* hexagonal AuTl (space group P6/mmm): r²SCAN magnetic moment 0.00 μB per atom
* orthorhombic Cs3TiS4 (space group Pmm2): r²SCAN+rVV10 theoretical band gap 1.29 eV
* orthorhombic Ni(OH)4 (space group Aea2): r²SCAN+U+rVV10 magnetic moment 0.00 μB per atom
* Cs2RbMnF6 (space group I4/mmm): r²SCAN+U theoretical minimum vertical gap between the valence and conduction bands 1.75 eV
* monoclinic Ni4TeO8 (space group C2/m): r²SCAN+U mass per unit volume 5.70 g/cm3, energy above the convex hull of competing phases 121 meV atom⁻¹
* RbCrH2O (space group Ama2): HSE06 magnetic moment 0.00 μB per atom
* monoclinic Y2Mn3S6 (space group C2/m): r²SCAN mass per unit volume 3.82 g/cm3, cohesive energy per atom 4.89 eV atom⁻¹
* TlCo2PtO6 (space group P312): r²SCAN mass per unit volume 7.07 g/cm3, energy above the convex hull of competing phases 92 meV atom⁻¹, cohesive energy per atom 4.42 eV atom⁻¹
* Rb2FeCrBr6 (space group Cc): r²SCAN+U+rVV10 mass per unit volume 4.23 g/cm3, energy above the convex hull of competing phases 14 meV atom⁻¹
* tetragonal CaBi2O4Br (space group P4/mmm): r²SCAN mass per unit volume 7.10 g/cm3, cohesive energy per atom 4.08 eV atom⁻¹, density of states at the Fermi level 0.51 per eV per atom
* orthorhombic NaCaPt2P2 (space group Pmc21): r²SCAN formation energy from the elements -0.99 eV atom⁻¹
* rhombohedral Mn2O3 (manganese(III) oxide) (space group R-3): PBE mass per unit volume 5.18 g/cm3, cohesive energy per atom 5.07 eV atom⁻¹; vs expt.: Mn2O3 (phase not stated): density 4.9 g/cm³, cohesive energy 4.71 eV per atom (heats of formation)
* tetragonal KMnSb (space group P4/nmm): PBE theoretical band gap 0.71 eV
* LaYB4 (space group P6/mmm): r²SCAN formation energy from the elements -0.45 eV atom⁻¹
* monoclinic ZnBe2MoN4 (space group Pc): HSE06 theoretical band gap 3.18 eV
* orthorhombic Ra3SnO4(O2) (space group Pmmm): HSE06 formation energy from the elements -2.05 eV atom⁻¹
* RbCrCl3 (space group C2/c): r²SCAN+U+rVV10 magnetic moment 0.00 μB per atom
* U3ZrN4S2 (space group P-3m1): r²SCAN (remark: the magnetic order is undecided) magnetic moment 0.00 μB per atom
* vacancy-ordered double perovskite cesium hexabromopalladate(IV): rev-vdW-DF2 formation energy from the elements -1.07 eV atom⁻¹
* CdFeF4 (space group Pmn21): r²SCAN+U theoretical band gap 1.46 eV
* orthorhombic MgB2C2 (space group Cmce): diffusion Monte Carlo on cohesion (with LDA's fixed nodes, against r²SCAN) cohesive energy correction ΔE_coh from diffusion quantum Monte Carlo -0.10 eV atom⁻¹
* LuNiO3 (space group P21/c): r²SCAN+U volume 10.3 Å3/atom; vs expt.: volume 10.31 Å³/atom (diffraction)
* monoclinic Fe2O3 (ferric oxide) (space group C2/m): PBE+U largest atomic magnetic moment 3.80 Bohr magnetons, magnetization 0.00 T, lowest energy among non-FM spin configurations, referenced to FM -310 meV per magnetic atom; vs expt.: Fe2O3 (α, corundum, R-3c): ordered moment 5 μB (for Fe); Fe2O3 (γ, spinel, Fd-3m): saturation magnetisation 0.52 T (293 K)
* MnFeO2(OH)2 (space group Cc): r²SCAN+U mass per unit volume 4.36 g/cm3, energy above the convex hull of competing phases 20 meV atom⁻¹